Relaxed structures from a DFT study of Pb on Ti's site in BaTiO3 (R3m)

They can include metastable forms and reference structures, such as a clean host or a free molecule. Learned potentials proposed many of the starting structures, and made any amorphous part.

A periodic cell (Ba12O36PbTi11, charge +1, net moment 1 μB), relaxed in HSE06 with forces of up to 0.22 eV/Å left:
60
Lattice="-5.6797 6.5584 -4.6628 2.8399 8.198 4.6628 5.6797 6.5584 -4.6628" pbc="T T T"
O 1.551 12.335 -7.06
O -2.851 9.82 -6.925
O 2.835 9.82 -6.922
O 1.48 17.245 -6.899
Pb 0.001 13.121 -5.817
O -2.828 6.55 -4.575
Ba 0.011 6.536 -4.64
O 2.836 6.558 -4.617
O -4.258 9.032 -4.58
O 1.416 9.01 -4.573
O 4.3 9.057 -4.597
Ba 2.874 11.447 -4.64
O -1.376 9.05 -4.537
O 0.038 11.395 -4.533
O 1.483 13.974 -4.505
O 4.232 13.98 -4.538
O 2.831 16.354 -4.509
Ti -0.015 9.746 -3.552
Ti 5.682 9.8 -3.607
Ti 2.906 14.762 -3.562
O 4.174 5.695 -2.333
Ba -2.803 8.228 -2.306
Ba 2.821 8.215 -2.339
O 5.675 8.33 -2.327
Ba -0.008 13.093 -2.304
Ba 5.689 13.084 -2.346
Ba 2.808 17.996 -2.326
O -1.351 5.764 -2.201
O 1.38 5.783 -2.235
O 0.007 8.198 -2.249
O -1.437 10.665 -2.228
O 1.476 10.689 -2.211
O 4.225 10.707 -2.239
O -2.831 13.079 -2.197
O 2.853 13.104 -2.217
O -1.418 15.621 -2.209
O 4.284 15.599 -2.224
O 1.345 15.582 -2.136
Ti 0.013 6.498 -1.257
Ti -2.843 11.479 -1.282
Ti 2.849 11.493 -1.282
Ti -0.06 16.456 -1.302
Ti 5.654 16.324 -1.208
Ba 2.811 4.922 0.009
Ba 0.003 9.82 -0.028
Ba 5.676 9.874 -0.014
Ba 8.496 14.737 -0.018
O 0.024 4.917 0.085
O 1.45 7.422 0.126
O 2.825 9.826 0.124
O -1.383 12.277 0.104
O 4.29 12.329 0.108
O 7.056 12.309 0.075
O 1.375 12.369 0.097
O 4.194 7.433 0.157
Ti 2.772 8.256 1.088
Ti 5.704 13.11 1.052
Ti -0.045 12.921 1.179
Ba 2.831 11.488 2.318
O 1.381 9.034 2.432

A periodic cell (Ba12O36PbTi11, charge +2), relaxed in HSE06 with forces of up to 0.11 eV/Å left:
60
Lattice="-5.6797 6.5584 -4.6628 2.8399 8.198 4.6628 5.6797 6.5584 -4.6628" pbc="T T T"
O 2.901 9.721 -6.9
O -2.847 9.78 -6.92
O 1.592 12.073 -6.887
Pb 0.136 13.159 -6.016
Ti 2.714 8.27 -5.837
O 2.817 6.503 -4.59
O 4.297 9.017 -4.594
O 1.448 9.076 -4.616
Ba 2.92 11.454 -4.62
O 1.508 13.963 -4.57
O 4.249 13.986 -4.565
O 2.869 16.371 -4.55
O -2.799 6.536 -4.501
O -1.28 9.187 -4.546
O -1.41 13.817 -4.468
O -0.822 12.456 -4.295
Ti 5.656 9.769 -3.631
Ti 2.918 14.796 -3.605
Ti -0.013 9.65 -3.283
O 4.22 5.689 -2.366
Ba -2.785 8.214 -2.36
Ba 2.809 17.976 -2.379
O 0.021 8.19 -2.267
Ba 2.828 8.179 -2.307
O 5.664 8.379 -2.313
O -4.167 10.69 -2.253
O 1.414 10.693 -2.338
O 4.212 10.69 -2.258
Ba 5.667 13.1 -2.321
O -1.35 5.75 -2.218
O 1.363 5.76 -2.238
O -1.376 10.61 -2.218
O -2.8 13.062 -2.223
O 2.864 13.068 -2.225
O -1.358 15.585 -2.193
O 1.41 15.611 -2.207
O 4.287 15.585 -2.238
Ba 0.093 13.199 -2.133
Ti -2.835 11.471 -1.297
Ti 2.897 11.52 -1.267
Ti -0.005 16.398 -1.298
Ti 0.001 6.391 -1.192
Ba 2.676 4.822 -0.051
Ba 5.687 9.875 0.011
O 7.068 12.29 0.048
Ba 2.847 14.729 0.005
O 1.379 2.477 0.087
O -0.043 4.917 0.058
O 1.427 7.356 0.111
O 2.904 9.653 0.084
Ba 0.017 9.855 0.054
O -1.339 12.309 0.096
O 1.438 12.269 0.101
O 4.272 12.269 0.062
Ti 5.724 13.122 1.026
Ti 0.023 13.098 1.06
Ti 2.645 8.202 1.202
Ba 2.85 11.427 2.271
O 1.453 8.949 2.397
Ba 2.841 8.169 4.588

A periodic cell (Ba12O36PbTi11, charge +1, net moment 1 μB), relaxed in HSE06 with forces of up to 0.17 eV/Å left:
60
Lattice="-5.6797 6.5584 -4.6628 2.8399 8.198 4.6628 5.6797 6.5584 -4.6628" pbc="T T T"
O 0.895 11.983 -7.427
O 2.757 9.765 -6.93
O -2.803 9.885 -6.871
O 1.426 17.277 -6.852
O 2.08 12.393 -6.766
Ti 2.7 8.273 -5.882
Pb -0.172 13.154 -5.731
Ba -0.079 6.57 -4.653
O -2.92 6.499 -4.614
O 1.432 8.929 -4.612
O 4.256 9.085 -4.599
O 0.019 11.31 -4.558
Ba 2.839 11.408 -4.551
O 4.195 13.925 -4.593
O 2.901 6.465 -4.452
O -1.434 8.976 -4.547
O 1.401 13.965 -4.509
O 2.808 16.306 -4.52
O 1.426 18.861 -4.493
Ti 5.635 9.83 -3.578
Ti 2.826 14.736 -3.575
Ti -0.182 9.799 -3.459
Ba 2.726 8.27 -2.353
Ba -0.095 3.303 -2.3
O -1.19 5.743 -2.269
Ba -2.883 8.3 -2.329
O 5.637 8.353 -2.33
O -1.441 10.604 -2.327
Ba -0.073 13.127 -2.296
Ba 5.608 13.133 -2.317
Ba 2.764 17.851 -2.274
O 1.572 5.753 -2.193
O 0.006 8.175 -2.237
O 1.409 10.659 -2.237
O 4.164 10.718 -2.205
O -2.917 13.089 -2.175
O 2.779 13.09 -2.223
O 4.238 15.536 -2.222
O 1.31 15.593 -2.219
Ti 2.735 11.478 -1.269
Ti -0.058 16.406 -1.261
Ti -0.059 6.55 -1.193
Ti -2.971 11.602 -1.137
O -1.369 12.178 -0.094
Ba -0.084 9.839 -0.003
Ba 5.623 9.87 0.009
O 1.36 2.547 0.095
O -0.013 4.949 0.117
Ba 2.707 4.914 0.129
O 1.381 7.436 0.119
O 2.754 9.862 0.109
O 1.353 12.316 0.082
O 4.215 12.313 0.104
O 4.088 7.467 0.268
Ti -0.097 13.089 0.972
Ti 2.634 8.319 1.113
Ti 5.465 13.07 1.091
O 1.348 9.032 2.409
O 4.235 9.142 2.454
Ba 2.748 8.316 4.539

A periodic cell (Ba12O36PbTi11, charge +2), relaxed in DD-RSH-CAM with forces of up to 0.11 eV/Å left:
60
Lattice="-5.6797 6.5584 -4.6628 2.8399 8.198 4.6628 5.6797 6.5584 -4.6628" pbc="T T T"
O 2.893 9.707 -6.892
O -2.842 9.773 -6.921
O 1.596 12.077 -6.89
Pb 0.144 13.164 -6.02
Ti 2.72 8.252 -5.842
O 2.818 6.49 -4.584
O 1.46 9.049 -4.598
O 4.309 9.016 -4.591
Ba 2.925 11.442 -4.624
O 1.511 13.963 -4.574
O 4.238 13.979 -4.558
O 2.874 16.36 -4.554
O -2.797 6.521 -4.506
O -1.253 9.197 -4.529
O -1.446 13.934 -4.491
O -0.882 12.596 -4.316
Ti 5.661 9.762 -3.637
Ti 2.918 14.789 -3.606
Ti 0.007 9.625 -3.269
O 4.227 5.686 -2.367
Ba -2.782 8.213 -2.364
Ba 2.811 17.965 -2.381
O 0.022 8.18 -2.255
Ba 2.84 8.173 -2.305
O 5.683 8.375 -2.325
O -4.15 10.693 -2.25
O 1.413 10.684 -2.338
Ba 5.663 13.091 -2.319
O -1.347 5.747 -2.213
O 1.359 5.756 -2.225
O -1.366 10.619 -2.226
O 4.208 10.685 -2.25
O -2.801 13.065 -2.232
O 2.862 13.057 -2.221
O -1.36 15.59 -2.186
O 1.402 15.607 -2.205
O 4.285 15.583 -2.234
Ba 0.098 13.191 -2.137
Ti -2.819 11.474 -1.311
Ti 2.899 11.518 -1.265
Ti -0.015 16.392 -1.309
Ti 0.008 6.387 -1.191
Ba 2.69 4.809 -0.053
Ba 5.69 9.879 0.002
O 7.063 12.292 0.049
Ba 2.85 14.721 0.003
O 1.384 2.478 0.082
O -0.034 4.911 0.059
O 1.41 7.354 0.118
O 2.872 9.659 0.102
Ba 0.009 9.858 0.054
O -1.332 12.311 0.095
O 1.432 12.272 0.101
O 4.273 12.267 0.061
Ti 5.73 13.114 1.028
Ti 0.022 13.098 1.064
Ti 2.624 8.202 1.196
Ba 2.847 11.425 2.271
O 1.438 8.944 2.404
Ba 2.839 8.162 4.579

A periodic cell (Ba12O36PbTi11, charge +1, net moment 1 μB), relaxed in DD-RSH-CAM with forces of up to 0.18 eV/Å left:
60
Lattice="-5.6797 6.5584 -4.6628 2.8399 8.198 4.6628 5.6797 6.5584 -4.6628" pbc="T T T"
O 0.902 11.992 -7.418
O 2.752 9.753 -6.932
O -2.814 9.883 -6.876
O 2.1 12.374 -6.788
O 1.433 17.275 -6.846
Pb -0.151 13.17 -5.715
Ba -0.091 6.573 -4.651
O 1.439 8.929 -4.63
O 4.268 9.087 -4.599
O 0.016 11.315 -4.553
Ba 2.845 11.407 -4.55
O 4.196 13.93 -4.586
O -1.426 8.988 -4.539
O 1.414 13.967 -4.505
O 2.807 16.298 -4.513
O 1.413 18.845 -4.504
O 2.894 6.445 -4.448
Ti 5.645 9.834 -3.584
Ti 2.846 14.738 -3.571
Ti -0.173 9.807 -3.455
Ba 2.724 8.275 -2.369
Ba -0.105 3.303 -2.308
Ba -2.879 8.301 -2.33
O 5.637 8.365 -2.333
O -1.432 10.594 -2.329
Ba -0.075 13.124 -2.297
Ba 5.608 13.128 -2.318
Ba 2.756 17.854 -2.277
O 1.568 5.747 -2.197
O -1.174 5.758 -2.248
O 0.012 8.18 -2.238
O 1.417 10.665 -2.232
O 4.158 10.72 -2.201
O -2.921 13.077 -2.169
O 2.778 13.089 -2.219
O 4.234 15.535 -2.221
O 1.298 15.6 -2.209
Ti 2.74 11.482 -1.268
Ti -0.061 16.411 -1.265
Ti -0.04 6.56 -1.194
Ti 5.539 16.47 -1.231
Ti -2.975 11.599 -1.139
O -1.384 12.182 -0.092
Ba -0.087 9.841 -0.011
Ba 5.621 9.877 0.014
O -0.092 14.689 0.044
O 1.357 2.542 0.098
O -0.008 4.949 0.119
Ba 2.707 4.91 0.138
O 1.392 7.439 0.121
O 2.747 9.856 0.109
O 1.337 12.318 0.078
O 4.203 12.312 0.107
O 4.088 7.475 0.27
Ti -0.116 13.083 0.954
Ti 2.638 8.326 1.111
Ti 5.453 13.06 1.088
O 1.348 9.028 2.405
O 4.233 9.144 2.463
Ba 2.736 8.309 4.536

A periodic cell (Ba12O36PbTi11), relaxed in DD-RSH-CAM with forces of up to 0.16 eV/Å left:
60
Lattice="-5.6797 6.5584 -4.6628 2.8399 8.198 4.6628 5.6797 6.5584 -4.6628" pbc="T T T"
O 1.523 12.239 -6.967
O -2.847 9.779 -6.886
O 2.847 9.755 -6.88
O 1.47 17.254 -6.898
Pb 0.001 13.117 -5.809
O -2.829 6.521 -4.572
O 2.832 6.517 -4.583
O 1.391 9.012 -4.55
O 4.285 9.047 -4.586
Ba 2.876 11.456 -4.648
O -1.374 9.027 -4.53
O 0.009 11.39 -4.506
O 1.489 13.984 -4.51
O 4.226 13.983 -4.541
O 2.849 16.365 -4.535
Ti 0.001 9.751 -3.562
Ti 5.683 9.811 -3.61
Ti 2.908 14.797 -3.568
O 4.165 5.684 -2.312
Ba -2.822 8.204 -2.348
Ba 2.823 8.212 -2.346
O 5.671 8.321 -2.322
Ba 0.005 13.108 -2.294
Ba 5.674 13.102 -2.339
Ba 2.836 18.022 -2.349
O -1.362 5.776 -2.211
O 1.362 5.781 -2.217
O 0.001 8.195 -2.232
O -1.461 10.667 -2.218
O 1.468 10.676 -2.202
O 4.211 10.703 -2.221
O -2.84 13.078 -2.206
O 2.841 13.087 -2.21
O -1.386 15.597 -2.201
O 1.389 15.612 -2.213
O 4.282 15.591 -2.233
Ti 0.002 6.528 -1.263
Ti -2.838 11.482 -1.286
Ti 2.843 11.497 -1.268
Ti -0.001 16.39 -1.288
Ti 5.686 16.4 -1.27
Ba 2.807 4.899 -0.003
Ba 0.007 9.86 -0.018
Ba 5.674 9.883 -0.005
Ba 2.842 14.728 -0.006
O 1.383 2.507 0.093
O -0.004 4.92 0.091
O 1.453 7.417 0.127
O 2.834 9.794 0.134
O -1.371 12.311 0.09
O 1.394 12.318 0.115
O 4.288 12.308 0.117
O 7.058 12.301 0.085
O 4.196 7.417 0.157
Ti -0.024 13.138 1.049
Ti 5.711 13.132 1.042
Ti 2.776 8.233 1.094
Ba 2.843 11.49 2.308
O 1.4 9.016 2.438
Ba 2.841 8.192 4.648

A periodic cell (Ba12O36PbTi11, charge -1, net moment 1 μB), relaxed in DD-RSH-CAM with forces of up to 0.11 eV/Å left:
60
Lattice="-5.6797 6.5584 -4.6628 2.8399 8.198 4.6628 5.6797 6.5584 -4.6628" pbc="T T T"
O 1.611 12.176 -7.012
O 2.861 9.743 -6.9
O -2.852 9.764 -6.903
O 1.478 17.266 -6.92
Pb 0.006 13.115 -5.824
O -2.817 6.519 -4.595
O 2.832 6.508 -4.6
O 1.412 8.99 -4.552
O 4.279 9.064 -4.61
Ba 2.878 11.468 -4.649
O -1.383 9.004 -4.529
O 4.247 13.994 -4.547
O 2.864 16.395 -4.539
O 0.022 11.318 -4.444
O 1.546 14.02 -4.438
Ti 5.686 9.815 -3.608
Ti 2.926 14.813 -3.558
Ti 0.004 9.734 -3.544
O 4.089 5.621 -2.359
O 5.67 8.415 -2.377
Ba 2.838 18.026 -2.355
Ba -2.819 8.199 -2.348
Ba 2.829 8.216 -2.343
Ba 0.01 13.108 -2.306
Ba 5.679 13.106 -2.341
O -1.348 5.774 -2.228
O 1.361 5.778 -2.232
O 0.008 8.184 -2.219
O -1.463 10.648 -2.218
O 1.479 10.659 -2.199
O 4.216 10.722 -2.244
O -2.846 13.078 -2.188
O 2.856 13.095 -2.202
O -1.392 15.601 -2.185
O 1.403 15.629 -2.203
O 4.291 15.601 -2.222
Ti -2.838 11.476 -1.279
Ti 2.849 11.508 -1.25
Ti 0.004 16.396 -1.28
Ti 5.687 16.414 -1.254
Ti 0.007 6.515 -1.248
Ba 2.815 4.904 -0.009
Ba 0.015 9.862 -0.023
Ba 5.674 9.876 -0.013
Ba 2.848 14.729 -0.002
O 1.397 2.523 0.072
O -0.001 4.957 0.07
O 1.439 7.418 0.122
O 2.83 9.806 0.132
O -1.363 12.305 0.06
O 1.425 12.303 0.088
O 4.27 12.28 0.097
O 7.058 12.281 0.061
O 4.146 7.437 0.235
Ti -0.021 13.138 1.037
Ti 5.716 13.13 1.036
Ti 2.765 8.244 1.106
Ba 2.85 11.494 2.305
O 1.4 9.016 2.457
Ba 2.846 8.196 4.638

A periodic cell (Ba12O36PbTi11, charge -2), relaxed in DD-RSH-CAM with forces of up to 0.15 eV/Å left:
60
Lattice="-5.6797 6.5584 -4.6628 2.8399 8.198 4.6628 5.6797 6.5584 -4.6628" pbc="T T T"
O 1.688 12.098 -7.03
O -2.877 9.741 -6.918
Pb 0.002 13.121 -5.83
O -2.822 6.522 -4.603
O 2.824 6.503 -4.61
O 4.266 9.077 -4.63
Ba 2.863 11.48 -4.647
O 4.253 14.001 -4.551
O -1.402 8.991 -4.521
O 1.419 8.973 -4.547
O 2.861 16.417 -4.536
O 0.022 11.275 -4.389
O 1.578 14.043 -4.358
Ti 5.686 9.834 -3.615
Ti -0.002 9.728 -3.519
Ti 2.937 14.829 -3.539
O 4.013 5.538 -2.39
O 5.657 8.52 -2.411
Ba 2.833 18.037 -2.35
Ba -2.825 8.2 -2.343
Ba 2.83 8.222 -2.336
O -4.198 10.726 -2.279
O 4.205 10.747 -2.268
Ba 0.007 13.111 -2.308
Ba 5.675 13.109 -2.341
O 5.713 17.919 -2.257
O -1.341 5.776 -2.242
O 1.351 5.777 -2.249
O 0.007 8.178 -2.207
O -1.472 10.633 -2.211
O 1.474 10.636 -2.194
O -2.864 13.083 -2.161
O 2.86 13.106 -2.189
O -1.411 15.601 -2.162
O 1.41 15.648 -2.187
O 4.292 15.607 -2.206
Ti -2.848 11.478 -1.265
Ti -0.003 16.401 -1.267
Ti 0.006 6.513 -1.239
Ti 2.85 11.519 -1.237
Ti 5.684 16.427 -1.234
Ba 2.823 4.914 -0.012
O -0.006 4.996 0.05
Ba 0.012 9.862 -0.023
Ba 5.667 9.87 -0.011
O -1.368 12.298 0.038
O 7.047 12.258 0.042
Ba 2.84 14.734 0.002
O 1.405 2.538 0.056
O 1.422 7.42 0.121
O 2.825 9.808 0.13
O 4.237 12.247 0.076
O 1.443 12.282 0.067
O 4.1 7.438 0.323
Ti -0.02 13.134 1.027
Ti 5.701 13.125 1.03
Ti 2.747 8.253 1.128
Ba 2.847 11.495 2.3
O 1.393 9.009 2.481
Ba 2.843 8.196 4.642

A periodic cell (Ba12O36PbTi11, charge +1, net moment 1 μB), relaxed in DD-RSH-CAM with forces of up to 0.14 eV/Å left:
60
Lattice="-5.6797 6.5584 -4.6628 2.8399 8.198 4.6628 5.6797 6.5584 -4.6628" pbc="T T T"
O 1.55 12.319 -7.049
O -2.853 9.823 -6.931
O 2.834 9.811 -6.92
O 1.489 17.25 -6.899
Pb 0.003 13.12 -5.81
O -2.833 6.548 -4.57
Ba 0.008 6.532 -4.644
O 2.836 6.562 -4.62
O -4.258 9.034 -4.587
O 1.403 9.015 -4.568
O 4.309 9.058 -4.597
Ba 2.877 11.446 -4.635
O -1.374 9.054 -4.537
O 0.032 11.398 -4.526
O 1.484 13.974 -4.508
O 4.228 13.98 -4.537
O 2.835 16.346 -4.512
Ti -0.012 9.746 -3.556
Ti 5.688 9.789 -3.614
Ti 2.905 14.759 -3.566
Ba 5.691 13.081 -2.351
O 4.172 5.699 -2.335
Ba -2.801 8.232 -2.306
Ba 2.824 8.219 -2.345
O 5.68 8.329 -2.325
Ba -0.003 13.091 -2.3
Ba 2.803 17.993 -2.329
O -1.349 5.764 -2.195
O 1.376 5.788 -2.236
O 0.006 8.194 -2.247
O -1.445 10.671 -2.219
O 1.479 10.692 -2.204
O 4.218 10.713 -2.235
O -2.826 13.076 -2.195
O 2.849 13.103 -2.215
O -1.414 15.629 -2.215
O 4.286 15.601 -2.219
O 1.338 15.595 -2.142
Ti 0.014 6.497 -1.261
Ti -2.837 11.482 -1.284
Ti 2.851 11.5 -1.282
Ti -0.058 16.464 -1.316
Ti 5.655 16.309 -1.213
Ba 2.818 4.928 0.002
Ba 0.004 9.811 -0.035
Ba 5.68 9.879 -0.031
Ba 8.496 14.736 -0.024
O 0.028 4.907 0.085
O 1.458 7.426 0.126
O 2.823 9.819 0.126
O -1.384 12.273 0.113
O 4.292 12.335 0.108
O 7.047 12.316 0.079
O 1.359 12.37 0.111
O 4.195 7.438 0.155
Ti 2.779 8.256 1.086
Ti 5.705 13.113 1.051
Ti -0.055 12.9 1.197
Ba 2.835 11.491 2.312
O 1.373 9.038 2.438

A periodic cell (Ba12O36PbTi11, charge +2), relaxed in HSE06 with forces of up to 0.14 eV/Å left:
60
Lattice="-5.6797 6.5584 -4.6628 2.8399 8.198 4.6628 5.6797 6.5584 -4.6628" pbc="T T T"
O 2.904 9.714 -6.901
O -2.846 9.779 -6.925
O 1.597 12.063 -6.88
Pb 0.138 13.153 -6.009
Ti 2.729 8.255 -5.85
O 2.817 6.496 -4.582
O 4.304 9.017 -4.588
O 1.456 9.06 -4.613
Ba 2.919 11.442 -4.614
O 1.506 13.95 -4.561
O 4.244 13.977 -4.565
O 2.87 16.359 -4.558
O -2.798 6.529 -4.502
O -1.269 9.192 -4.546
O -1.438 13.928 -4.484
O -0.887 12.577 -4.297
Ti 5.662 9.767 -3.628
Ti 2.92 14.787 -3.6
Ti 0.003 9.629 -3.287
O 4.22 5.678 -2.359
Ba -2.786 8.212 -2.36
Ba 2.815 17.968 -2.375
O 0.021 8.183 -2.264
Ba 2.837 8.171 -2.304
O 5.681 8.369 -2.319
O -4.164 10.691 -2.254
O 1.406 10.686 -2.346
O 4.216 10.679 -2.251
Ba 5.669 13.097 -2.317
O -1.351 5.745 -2.217
O 1.363 5.755 -2.231
O -1.366 10.618 -2.237
O -2.803 13.07 -2.234
O 2.871 13.059 -2.217
O -1.362 15.593 -2.188
O 1.409 15.606 -2.207
O 4.284 15.578 -2.239
Ba 0.105 13.194 -2.131
Ti -2.821 11.478 -1.315
Ti 2.901 11.509 -1.258
Ti -0.009 16.396 -1.299
Ti 0.005 6.395 -1.195
Ba 2.685 4.809 -0.051
Ba 5.692 9.875 0.006
O 7.072 12.289 0.045
Ba 2.852 14.726 0.006
O 1.386 2.477 0.086
O -0.036 4.918 0.057
O 1.412 7.362 0.112
O 2.875 9.675 0.09
Ba 0.01 9.857 0.051
O -1.339 12.306 0.092
O 1.435 12.271 0.102
O 4.268 12.264 0.061
Ti 5.727 13.109 1.027
Ti 0.024 13.093 1.066
Ti 2.633 8.209 1.192
Ba 2.847 11.425 2.277
O 1.443 8.948 2.407
Ba 2.841 8.168 4.586
